Zn3S2Se in Imm2, no. 44 | HSE06@PBE | calculated band gap: 3.13 eV
beta-Si3N4, (0001)-oriented surface, film 7.3 angstroms in thickness | HSE | calculated minimum direct band gap: 3.261 eV [measured: bulk Si3N4 (cubic spinel, Fd-3m): band gap 4.8 eV (powder, soft X-ray absorption and emission spectroscopy)]
Sn2Pb2Se5S, ultrathin sheet | SCAN (remark: doubtful) | vacuum work function: 6.21 eV
Ti3TaSi4 in Pmmm, no. 47 | GGA-PBEsol | unit cell dimension a: 3.555 Å | lattice constant b: 4.314 Å | c: 7.556 Å